Relaxed structures from a DFT study of Er on Y's site in YOF (R-3m)

They can include metastable forms and reference structures, such as a clean host or a free molecule. Learned potentials proposed many of the starting structures, and made any amorphous part.

A periodic cell (ErF22O22Y21, charge +3, net moment 1 μB), relaxed in HSE06 with forces of up to 0.37 eV/Å left:
66
Lattice="7.5924 -6.5752 0 -7.5924 -2.1917 6.2998 -1.8981 -7.6711 -6.2998" pbc="T T T"
F -0.023 -8.739 -5.536
Y 4.014 -12.987 -4.889
Y 1.877 -9.849 -4.574
Y -1.929 -9.797 -4.533
O -0.061 -10.951 -4.05
O 3.84 -10.964 -4.001
O 1.929 -7.68 -3.979
O -1.955 -7.59 -3.906
O 2.351 -14.015 -3.61
O 3.222 -13.433 -2.798
O 0.048 -13.222 -2.372
O -5.734 -9.855 -2.295
O -1.841 -9.877 -2.255
O 1.858 -9.863 -2.324
O 5.688 -9.809 -2.281
O 0.04 -6.583 -2.243
Y 0.027 -11.02 -1.766
Y 1.949 -7.644 -1.759
Y 5.728 -7.647 -1.759
Y -0.023 -4.364 -1.766
Y -3.775 -10.967 -1.725
Y 3.772 -10.774 -1.746
Er -1.709 -7.791 -1.639
Y -5.914 -7.833 -1.415
F -2.327 -5.716 -1.071
F 2.043 -12.166 -0.751
F -3.802 -8.581 -0.766
F -5.716 -12.091 -0.653
F -1.882 -12.075 -0.743
F 3.746 -8.771 -0.683
F 1.88 -5.48 -0.679
F -7.676 -8.83 -0.616
F 0.147 -8.7 -0.593
F -0.027 -2.158 -0.626
F -1.815 -14.185 0.62
F 0.045 -10.999 0.623
F -0.167 -4.472 0.582
F -3.781 -10.904 0.65
F -1.866 -7.652 0.686
F 5.58 -7.568 0.738
F 3.812 -4.53 0.749
F -3.735 -4.366 0.682
F -5.749 -7.719 0.784
F 2.248 -7.475 1.015
Y 1.717 -5.367 1.644
Y -1.864 -12.002 1.726
Y -3.775 -2.361 1.747
Y -7.583 -8.787 1.835
Y -3.76 -8.771 1.763
Y 0.034 -8.774 1.765
Y -5.722 -5.499 1.755
Y -1.951 -5.501 1.772
O 1.912 -9.912 2.285
O -1.85 -9.843 2.282
O -7.62 -6.577 2.309
O -3.829 -6.581 2.295
O -0.036 -6.557 2.26
O -1.866 -3.282 2.323
O -3.764 -8.758 4.005
O 0.033 -8.76 3.99
O -5.738 -5.494 4.011
O -1.929 -5.461 3.986
Y -3.832 -6.566 4.541
Y -0.009 -6.551 4.475
Y -5.723 -3.335 4.576
F -1.844 -7.624 5.511

A periodic cell (ErF22O22Y21, charge +2), relaxed in DD-RSH-CAM with forces of up to 0.31 eV/Å left:
66
Lattice="7.5924 -6.5752 0 -7.5924 -2.1917 6.2998 -1.8981 -7.6711 -6.2998" pbc="T T T"
F 0.012 -8.746 -5.515
Y 3.95 -13.036 -4.82
Y 1.891 -9.84 -4.563
Y -1.904 -9.818 -4.534
O 1.973 -14.196 -4.008
O -0.038 -10.993 -4.04
O 3.849 -10.945 -3.969
O 1.926 -7.641 -3.954
O -1.916 -7.619 -3.913
O 2.898 -13.618 -3.057
O 0.019 -13.19 -2.27
O -5.712 -9.85 -2.258
O -1.839 -9.912 -2.266
O 1.846 -9.822 -2.315
O 5.727 -9.823 -2.242
O 0.029 -6.543 -2.201
Y 0.061 -4.323 -1.757
Y 0.029 -11.011 -1.737
Y -3.777 -10.946 -1.696
Y 3.752 -10.737 -1.735
Er -1.725 -7.817 -1.66
Y 1.937 -7.616 -1.714
Y 5.749 -7.646 -1.747
Y -5.874 -7.796 -1.442
F -2.715 -5.936 -1.323
F -1.89 -12.053 -0.665
F 2.044 -12.114 -0.727
F -5.7 -12.039 -0.663
F 3.775 -8.731 -0.682
F -3.771 -8.625 -0.723
F -7.657 -8.819 -0.599
F 0.082 -8.758 -0.627
F 1.932 -5.426 -0.648
F 0.065 -2.187 -0.643
F -0.22 -4.52 0.545
F -1.841 -14.206 0.681
F 0.069 -10.984 0.661
F -3.794 -10.899 0.695
F -1.817 -7.57 0.683
F 5.723 -7.633 0.677
F 3.867 -4.374 0.687
F -3.654 -4.346 0.671
F -5.718 -7.692 0.77
F 2.026 -7.593 0.809
Y -5.672 -5.468 1.744
Y 1.853 -5.441 1.735
Y -1.855 -12.017 1.754
Y -7.582 -8.767 1.844
Y -3.761 -8.757 1.782
Y 3.846 -8.829 1.779
Y 0.059 -8.749 1.765
Y -1.905 -5.477 1.834
O 1.952 -9.877 2.293
O -1.846 -9.835 2.288
O -7.574 -6.556 2.314
O -3.792 -6.567 2.313
O 0.017 -6.545 2.327
O -1.868 -3.26 2.354
O 0.046 -8.763 4.001
O -3.755 -8.749 4.022
O -5.678 -5.469 3.996
O -1.9 -5.452 4.032
Y 0.007 -6.554 4.543
Y -3.799 -6.553 4.568
Y -5.684 -3.31 4.582
F -1.842 -7.647 5.546

A periodic cell (ErF22O22Y21), relaxed in DD-RSH-CAM with forces of up to 0.13 eV/Å left:
66
Lattice="7.5924 -6.5752 0 -7.5924 -2.1917 6.2998 -1.8981 -7.6711 -6.2998" pbc="T T T"
F 0 -8.766 -5.609
Y 3.794 -13.15 -4.559
Y -1.9 -9.864 -4.559
Y 1.895 -9.863 -4.555
O -0.002 -10.958 -4
O 3.794 -10.958 -4.001
O -1.901 -7.671 -4.015
O 1.896 -7.671 -3.999
O -0.003 -13.15 -2.299
O -5.699 -9.864 -2.299
O -1.9 -9.874 -2.303
O 1.896 -9.864 -2.298
O 5.693 -9.861 -2.299
O -3.806 -6.569 -2.303
O 0.007 -6.568 -2.302
Y -3.8 -10.958 -1.742
Y -0.001 -10.958 -1.741
Y 3.796 -10.957 -1.741
Y -5.696 -7.672 -1.741
Er -1.899 -7.672 -1.744
Y 1.898 -7.673 -1.742
Y 5.693 -7.669 -1.743
Y -0.002 -4.381 -1.743
F -5.696 -12.053 -0.691
F -1.9 -12.053 -0.69
F 1.9 -12.058 -0.691
F -7.595 -8.766 -0.689
F -3.803 -8.77 -0.694
F 0.004 -8.768 -0.692
F 3.796 -8.764 -0.69
F -1.9 -5.47 -0.69
F 1.896 -5.482 -0.693
F -0.001 -2.186 -0.69
F -1.902 -14.246 0.692
F -3.799 -10.959 0.693
F 0 -10.96 0.69
F -5.693 -7.673 0.693
F -1.9 -7.671 0.689
F 1.898 -7.672 0.693
F 5.691 -7.671 0.69
F -3.798 -4.381 0.693
F 0 -4.381 0.69
F 3.789 -4.381 0.69
Y -1.9 -12.053 1.744
Y -7.593 -8.767 1.741
Y -3.798 -8.766 1.744
Y -0.001 -8.767 1.743
Y 3.794 -8.766 1.744
Y -5.694 -5.479 1.744
Y -1.9 -5.478 1.743
Y 1.897 -5.478 1.744
O -1.899 -9.862 2.298
O 1.896 -9.863 2.299
O -7.593 -6.574 2.297
O -3.796 -6.574 2.299
O -0.002 -6.575 2.297
O 3.794 -6.573 2.3
O -1.899 -3.286 2.299
O -3.796 -8.766 4.001
O -0.001 -8.764 4.001
O -5.694 -5.479 4.001
O -1.899 -5.48 4.002
Y -3.796 -6.574 4.557
Y -0.002 -6.574 4.555
Y -5.697 -3.288 4.557
F -1.9 -7.671 5.609

A periodic cell (ErF22O22Y21, charge -1, net moment 1 μB), relaxed in DD-RSH-CAM with forces of up to 0.16 eV/Å left:
66
Lattice="7.5924 -6.5752 0 -7.5924 -2.1917 6.2998 -1.8981 -7.6711 -6.2998" pbc="T T T"
F -0.002 -8.767 -5.625
Y -1.902 -9.884 -4.573
Y 1.873 -9.842 -4.562
Y 3.844 -13.115 -4.525
O -0.01 -10.966 -4.007
O 3.719 -10.919 -4.037
O -1.903 -7.746 -4.044
O 1.894 -7.662 -4.008
O -0.014 -13.148 -2.305
O -5.699 -9.871 -2.302
O -1.899 -9.877 -2.306
O 1.891 -9.865 -2.301
O 5.692 -9.781 -2.27
O -3.871 -6.611 -2.277
O 0.067 -6.611 -2.278
Y 3.847 -10.986 -1.787
Er -1.9 -7.622 -1.782
Y -0.056 -4.411 -1.788
Y -3.791 -10.948 -1.737
Y 0.003 -10.947 -1.739
Y -5.718 -7.682 -1.738
Y 1.918 -7.689 -1.747
Y 5.69 -7.647 -1.743
F -5.698 -12.051 -0.698
F -1.901 -12.053 -0.696
F 1.893 -12.049 -0.691
F -7.604 -8.772 -0.698
F -3.801 -8.781 -0.691
F 0.003 -8.774 -0.683
F 3.79 -8.759 -0.68
F 1.898 -5.478 -0.692
F 0.007 -2.184 -0.692
F -1.903 -5.478 -0.646
F -1.899 -14.245 0.625
F -3.803 -10.955 0.679
F -0.001 -10.952 0.681
F -5.686 -7.674 0.674
F -1.902 -7.671 0.689
F 1.896 -7.668 0.69
F 5.686 -7.671 0.682
F -3.787 -4.376 0.686
F -0.007 -4.393 0.68
F 3.778 -4.383 0.673
Y -3.802 -8.777 1.73
Y -0.015 -8.779 1.726
Y 3.8 -8.753 1.737
Y -5.677 -5.468 1.73
Y -1.899 -5.482 1.744
Y 1.909 -5.478 1.73
Y -1.902 -12.119 1.781
Y -7.648 -8.731 1.775
O -1.903 -9.858 2.292
O 1.899 -9.852 2.289
O -3.788 -6.574 2.292
O -0.003 -6.576 2.286
O 3.789 -6.573 2.293
O -7.522 -6.534 2.262
O -1.903 -3.29 2.297
O -3.795 -8.755 3.996
O 0 -8.76 3.992
O -5.688 -5.475 3.996
O -1.9 -5.477 4.001
Y -0.004 -6.571 4.541
Y -3.81 -6.572 4.558
Y -5.705 -3.296 4.551
F -1.901 -7.659 5.606

A periodic cell (ErF22O22Y21, charge -2), relaxed in DD-RSH-CAM with forces of up to 0.14 eV/Å left:
66
Lattice="7.5924 -6.5752 0 -7.5924 -2.1917 6.2998 -1.8981 -7.6711 -6.2998" pbc="T T T"
F 0.009 -8.777 -5.622
Y -1.899 -9.907 -4.561
Y 3.899 -13.089 -4.473
Y 1.859 -9.825 -4.548
O -1.899 -7.8 -4.055
O -0.006 -10.975 -3.995
O 3.682 -10.895 -4.048
O 1.91 -7.661 -3.99
O -0.02 -13.147 -2.29
O -5.695 -9.879 -2.282
O -1.894 -9.88 -2.289
O 1.883 -9.868 -2.288
O 5.691 -9.734 -2.228
O -3.916 -6.639 -2.236
O 0.113 -6.636 -2.234
Y 3.896 -11.024 -1.805
Er -1.899 -7.559 -1.802
Y -0.106 -4.447 -1.804
Y -3.774 -10.94 -1.714
Y 0.003 -10.942 -1.719
Y -5.737 -7.692 -1.717
Y 1.935 -7.704 -1.731
Y 5.694 -7.626 -1.722
F -5.691 -12.055 -0.686
F -1.899 -12.056 -0.681
F 1.877 -12.051 -0.665
F -7.609 -8.773 -0.687
F -3.798 -8.791 -0.674
F 0.006 -8.78 -0.658
F 3.784 -8.748 -0.653
F 1.913 -5.478 -0.666
F 0.017 -2.175 -0.671
F -1.906 -5.481 -0.584
F -1.894 -14.246 0.604
F -3.808 -10.945 0.681
F 0.003 -10.936 0.693
F -5.671 -7.675 0.682
F -1.9 -7.669 0.706
F 1.89 -7.668 0.709
F 5.679 -7.684 0.693
F -3.78 -4.373 0.706
F -0.011 -4.401 0.698
F 3.771 -4.387 0.681
Y -3.8 -8.784 1.74
Y -0.025 -8.787 1.736
Y 3.802 -8.747 1.75
Y -5.657 -5.456 1.737
Y 1.92 -5.482 1.739
Y -1.901 -12.176 1.826
Y -7.694 -8.705 1.828
Y -1.9 -5.482 1.772
O -1.904 -9.848 2.312
O 1.898 -9.844 2.304
O -3.781 -6.577 2.31
O -0.006 -6.576 2.299
O 3.776 -6.585 2.312
O -7.48 -6.509 2.254
O -1.907 -3.293 2.315
O 0.008 -8.757 4.005
O -3.792 -8.748 4.014
O -5.677 -5.468 4.008
O -1.898 -5.476 4.022
Y -0.003 -6.569 4.55
Y -3.821 -6.571 4.582
Y -5.703 -3.305 4.571
F -1.894 -7.652 5.621

A periodic cell (ErF22O22Y21, charge +1, net moment 1 μB), relaxed in DD-RSH-CAM with forces of up to 0.14 eV/Å left:
66
Lattice="7.5924 -6.5752 0 -7.5924 -2.1917 6.2998 -1.8981 -7.6711 -6.2998" pbc="T T T"
F -0.149 -8.68 -5.488
Y 3.707 -13.1 -4.699
Y -1.929 -9.896 -4.534
Y 1.878 -9.837 -4.55
O -0.005 -10.963 -4.007
O 3.77 -10.958 -4.013
O 1.897 -7.656 -4.005
O -2.068 -7.573 -3.886
O -3.64 -6.66 -2.413
O -0.002 -13.165 -2.296
O -5.696 -9.87 -2.308
O -1.869 -9.874 -2.286
O 1.907 -9.853 -2.293
O 5.698 -9.858 -2.313
O 0.016 -6.592 -2.29
Y 0.024 -10.984 -1.751
Y 3.829 -10.903 -1.763
Y -5.729 -7.728 -1.759
Y 5.709 -7.672 -1.758
Y -3.799 -10.956 -1.727
Y 1.923 -7.664 -1.739
Y 0.004 -4.379 -1.738
Er -1.801 -7.725 -1.603
F 2.054 -12.145 -0.823
F -1.896 -12.055 -0.687
F -7.568 -8.774 -0.702
F 0.038 -8.79 -0.652
F 3.817 -8.773 -0.705
F -3.808 -8.738 -0.681
F -1.92 -5.478 -0.681
F 1.883 -5.478 -0.694
F 0.01 -2.206 -0.695
F -5.763 -12.002 -0.644
F 0.072 -11.014 0.644
F -1.895 -14.27 0.678
F -3.798 -10.955 0.687
F -5.723 -7.663 0.701
F -1.883 -7.677 0.712
F 1.917 -7.668 0.696
F 5.712 -7.66 0.681
F -3.808 -4.365 0.693
F -0.018 -4.371 0.705
F 3.769 -4.366 0.656
Y -1.893 -12.058 1.726
Y -3.794 -8.772 1.746
Y 3.794 -8.768 1.74
Y -5.683 -5.477 1.743
Y 1.877 -5.48 1.74
Y 0.02 -8.767 1.761
Y -7.576 -8.72 1.765
Y -1.911 -5.472 1.757
O -1.875 -9.877 2.278
O 1.899 -9.86 2.31
O -7.593 -6.57 2.308
O -3.795 -6.579 2.288
O -0.011 -6.569 2.301
O 3.792 -6.55 2.294
O -1.901 -3.285 2.311
O -3.784 -8.769 3.997
O -0.001 -8.76 4.01
O -5.693 -5.481 3.989
O -1.921 -5.464 4.022
Y -3.814 -6.573 4.538
Y -0.005 -6.568 4.552
Y -5.706 -3.291 4.558
F -1.912 -7.663 5.591

A periodic cell (ErF22O22Y21, charge +3, net moment 1 μB), relaxed in DD-RSH-CAM with forces of up to 0.23 eV/Å left:
66
Lattice="7.5924 -6.5752 0 -7.5924 -2.1917 6.2998 -1.8981 -7.6711 -6.2998" pbc="T T T"
F -0.018 -8.742 -5.532
Y 4.015 -12.986 -4.895
Y 1.872 -9.848 -4.574
Y -1.93 -9.79 -4.534
O -0.068 -10.954 -4.049
O 3.839 -10.964 -3.998
O 1.93 -7.68 -3.984
O -1.949 -7.587 -3.916
O 2.379 -14.006 -3.601
O 3.212 -13.442 -2.798
O 0.043 -13.226 -2.371
O -5.737 -9.854 -2.296
O -1.835 -9.877 -2.256
O 1.855 -9.861 -2.328
O 5.688 -9.801 -2.279
O 0.045 -6.581 -2.254
Y 0.03 -11.029 -1.765
Y 1.95 -7.64 -1.771
Y 5.729 -7.642 -1.756
Y -0.019 -4.363 -1.77
Y -3.775 -10.969 -1.725
Y 3.774 -10.762 -1.743
Er -1.7 -7.788 -1.638
Y -5.918 -7.831 -1.407
F -2.337 -5.716 -1.097
F 2.044 -12.165 -0.755
F -1.884 -12.074 -0.751
F -3.804 -8.581 -0.769
F -5.72 -12.095 -0.651
F 3.733 -8.773 -0.682
F 1.882 -5.485 -0.674
F -7.67 -8.831 -0.613
F 0.152 -8.684 -0.586
F -0.024 -2.156 -0.624
F -1.823 -14.184 0.616
F 0.04 -11.001 0.621
F -3.778 -10.902 0.649
F -0.163 -4.481 0.578
F -1.87 -7.65 0.682
F 5.578 -7.568 0.739
F -3.729 -4.366 0.683
F -5.753 -7.717 0.779
F 3.813 -4.535 0.753
F 2.267 -7.467 1.054
Y 1.703 -5.369 1.639
Y -1.862 -12.007 1.725
Y -3.776 -2.375 1.745
Y -7.581 -8.78 1.825
Y -3.761 -8.763 1.762
Y 0.029 -8.775 1.769
Y -5.723 -5.504 1.753
Y -1.949 -5.504 1.778
O 1.91 -9.919 2.283
O -1.854 -9.845 2.282
O -7.62 -6.572 2.31
O -3.829 -6.577 2.3
O -0.041 -6.558 2.267
O -1.862 -3.283 2.327
O -3.762 -8.762 4.001
O 0.031 -8.764 3.989
O -5.735 -5.493 4.013
O -1.931 -5.462 3.989
Y -3.832 -6.573 4.542
Y -0.011 -6.557 4.482
Y -5.726 -3.332 4.575
F -1.842 -7.625 5.517
